Calculated properties

When tetragonal indium gallium phosphide InGaP2 in P-4m2 is calculated with PBEsol, the formation energy is -0.28 eV per atom.

We ran MACE-MPA-0 (machine-learned potential) on trigonal Pd6SiGe2 in P3 (+0.8% biaxial strain parallel to (0001)) and found that its energy relative to the unstrained cell is 0.562 meV/atom and its mean in-plane stress, positive in tension is 0.719 GPa.

When cubic sodium potassium oxide NaKO in F-43m is calculated with r²SCAN+D3(BJ) (remark: doubtful), the hole mass (harmonic mean over directions) is 4.367 m_e.

When hexagonal Ga2TeSe in P63mc (+3% biaxial strain parallel to (0001)) is calculated with r²SCAN+rVV10, the lowest optical phonon at the zone centre (negative if imaginary) is 17.60 cm⁻¹.

We ran HSE06@PBE on cubic perovskite yttrium orthoaluminate (under 5 GPa) and found that its theoretical smallest direct gap is 5.372 eV.

We ran PBEsol on t-zirconium oxide (-1% biaxial strain parallel to (001)) and found that its strain normal to the (001) plane is 0.453 %.

When tetragonal mercury(I) bromide in I4/mmm (shear strain of +2.25% between the [110] and [001] directions) is calculated with LDA, the theoretical smallest direct gap is 2.471 eV.

When VReS4 in P-3m1 (+0.5% biaxial strain in the (0001) plane) is calculated with optB88-vdW, the magnetic moment is 0.10 μB per atom.

When HfTiTa2Nb2C6 in P3m1 (+1.2% uniaxial strain along [0001]) is calculated with LDA, the density of states within about 0.4 eV of the Fermi level is 0.306 states/eV per atom, the energy relative to the unstrained cell is 2.299 meV/atom and the uniaxial stress, positive in tension is 5.627 GPa.

When rhombohedral Ag-Co-Al compound AgCoAl in R3m is calculated with PBE, the magnetic moment is 0.39 μB per atom.

When rhombohedral sodium lanthanum iron oxide NaLa2FeO6 in R-3 is calculated with LAK, the electron effective mass is 1.96 electron masses.

We ran PBEsol on cubic scandium monotelluride in F-43m and found that its theoretical band gap is 0.00 eV.

When orthorhombic Ni2GeSi in Pmc21 is calculated with PBE, the longest distance from Si to its first shell of neighbours is 2.781 Å.

We ran PBE+D3(BJ) on trigonal PbSiP2 in P3m1 (-1.6% biaxial strain parallel to (0001)) and found that its strain normal to the (0001) plane is 0.483 %.

When rhombohedral InAlPAs in R3m (+1% biaxial strain parallel to (0001)) is calculated with PBEsol, the lattice constant a is 4.113 Å, the lattice constant c is 19.97 Å, the density is 4.217 g/cm³, the mean distance to the nearest neighbour is 2.476 Å, the shortest distance from Al to its first shell of neighbours is 2.444 Å and the longest distance from Al to its first shell of neighbours is 2.465 Å.

We ran PBEsol on trigonal Ga6N5P in P3m1 and found that its lowest optical phonon at the zone centre (negative if imaginary) is 56.60 cm⁻¹.

We ran HSEsol on trigonal thallium pyrovanadate in P-3m1 and found that its theoretical smallest direct gap is 3.441 eV.

When orthorhombic indium copper oxide InCuO in Cmme is calculated with r²SCAN (remark: doubtful: the average over energy may be far from the value at the Fermi level itself, and can even change the other way), the density of states within about 0.4 eV of the Fermi level is 0.183 states/eV per atom.

When LaAgO3 in Pm-3m is calculated with SevenNet-l3i5 (machine-learned potential), the volume is 13.9 Å³ per atom.

We ran GFN1-xTB (tight binding) on rhombohedral Ga3Al2PAs4 in R3m and found that its elastic constant C44 is 27.22 GPa.

When rutile stannic oxide in P42/mnm is calculated with MACE-MPA-0+D3(BJ) (machine-learned potential), the energy relative to the P6222 structure is -495.2 meV/atom.

When Nb3VO8 in P2/m (-4.5% biaxial strain in the (001) plane, other dimensions held) is calculated with PBE, the mean distance to the nearest neighbour is 1.946 Å, the shortest distance from V to its first shell of neighbours is 1.921 Å and the longest distance from V to its first shell of neighbours is 1.950 Å.

When monoclinic In5AlN3Sb3 in Pm is calculated with PBE, the mean distance from the In site to its first shell of neighbours is 2.731 Å.

When tetragonal Al-Nb-Ru compound AlNbRu2 in P4/mmm is calculated with PBE, the elastic Debye temperature is 468.1 K.

When orthorhombic Mn-Fe-Pt-Ni compound MnFePtNi in Pmm2 (+2% biaxial strain parallel to (010)) is calculated with PBE (remark: doubtful), the lattice constant a is 2.780 Å, the lattice constant b is 3.501 Å, the lattice constant c is 5.504 Å, the density is 11.30 g/cm³, the mean distance to the nearest neighbour is 2.602 Å and the shortest distance from Ni to its first shell of neighbours is 2.573 Å.

When Ag6SnBi in Pmm2 is calculated with PBEsol (remark: doubtful: it includes the strain energy of another functional's geometry), the formation energy is 0.03 eV per atom.

When monoclinic hafnium zirconium nitride Hf2Zr5N7 in C2/m (+2.4% biaxial strain parallel to (010)) is calculated with PBEsol, the volume is 12.0 Å³ per atom.

When WMoN2 in P63/mmc (-1.5% uniaxial strain along [0001]) is calculated with PBE, the theoretical band gap is 0.00 eV.

Experimentally, AlN (P63mc) has a shear modulus of 131 GPa (ceramic, average over several tests, plate impact tests). Experimentally, AlN (phase not stated) has a Young's modulus of 300 GPa (ceramic, solid-phase sintered). When rock salt aluminum nitride is calculated with optB86b-vdW, the shear modulus (Hill average) is 222.7 GPa, the Young's modulus (Hill average) is 520.0 GPa, the elastic constant C11 is 447.2 GPa, the elastic constant C12 is 167.5 GPa and the elastic constant C44 is 304.2 GPa.

In the lab, InAs (F-43m) shows a volume of 27.79 Å³/atom (diffraction). We ran PBEsol+D3(BJ) on wurtzite indium(III) arsenide and found that its volume is 27.3 Å³ per atom.

We ran PBEsol on monoclinic hafnium titanium oxide Hf4TiO10 in C2/m and found that its volume is 10.3 Å³ per atom.

We ran r²SCAN on monoclinic PbMg5S3Se3 in Cm (under 2 GPa) and found that its volume is 25.1 Å³ per atom.